cubic ReO3 | PET-MAD-S 1.6 (machine-learned potential) | K0: 255 GPa; vs observed: bulk modulus = 211 GPa (from measured elastic constants)
HgO (Imm2) | PBE0 (remark: doubtful: the step to a band edge, which was taken from another method's bands, may not hold here) | theoretical Eg: 1.17 eV; vs observed: HgO (Pnma): band gap = 2.2 eV (at an unstated temperature)
Y3NbO7 (No. 65), P = 20 GPa | HSE06@PBE | theoretical Eg: 4.72 eV
ordered Ge0.5Si0.5O2 (No. 216) | PBE (remark: doubtful) | formation enthalpy: -2.14 eV atom⁻¹
K3Cd2Cl7 (No. 139) | PBE | formation enthalpy: -1.55 eV atom⁻¹
PbGeSSe (Pmc21), -1.5% biaxial strain in the (010) plane | PW91 | electron effective mass: 0.23 m₀
Ta3CN2 (Amm2) | PBEsol | density of states N(E) averaged over approximately EF ± 0.4 eV: 0.401 states/eV per atom | total energy with respect to the Imm2 configuration with 50% unlike-atom pairs: 13.51 meV atom⁻¹
Al3NP2 (No. 156), constrained to the Ga3NP2 lattice | PBE (remark: doubtful: the gap is so narrow that the bands may be crossed or inverted) | theoretical Eg: 0.10 eV
ordered GaAs0.8Sb0.2 (No. 160) | r2SCAN (remark: doubtful: the gap is so narrow that the bands may be crossed or inverted) | theoretical minimum direct band gap: 0.019 eV
LiCu4PAs2 (No. 123), P = 4 GPa | PET-OMAD-S (machine-learned potential) | atomic volume: 17.5 Å^3/atom
PdNiGe (P4/nmm) | PBEsol | a: 3.586 Å | c-axis lattice parameter: 6.213 Å | density ρ: 9.883 g/cm³ | mean nearest-neighbor separation: 2.387 Å | minimum first-shell distance around Pd: 2.448 Å | maximum first-shell bond length around palladium: 3.075 Å; vs observed: a = 3.595, c = 6.272 Å (PbFCl type, X-ray diffraction), density = 9.74 g/cm³ (PbFCl type, X-ray density, X-ray diffraction)
α-CsPbI3 | PBEsol | K0: 17 GPa; vs observed: CsPbI3 (Pnma): bulk modulus = 14 GPa (powder, synchrotron XRD in a diamond anvil cell)
NbTi3O8 (No. 12), -1.2% (001) biaxial strain | PET-OMat-S (machine-learned potential) | strain energy: 3.011 meV atom⁻¹ | avg. in-plane stress (+ = tension): -3.587 GPa
CdZn5O6 (No. 156) | MACE-MPA-0 (machine-learned potential) | polycrystalline shear modulus in the Voigt-Reuss-Hill approximation: 33.52 GPa | Hill Young's modulus EH: 91.86 GPa | elastic modulus C11: 162.7 GPa | elastic modulus C12: 95.13 GPa | elastic modulus C13: 87.86 GPa | elastic modulus C33: 196.9 GPa
ordered Ba0.75Sr0.25SnO3 (No. 25), -2.4% axial strain in the [100] direction | PBEsol | strain energy: 6.248 meV atom⁻¹ | uniaxial stress (+ tensile, − compressive): -5.906 GPa
ScLuO3 (No. 161) | PBE | total energy with respect to the R32-ordered phase: -15.54 meV atom⁻¹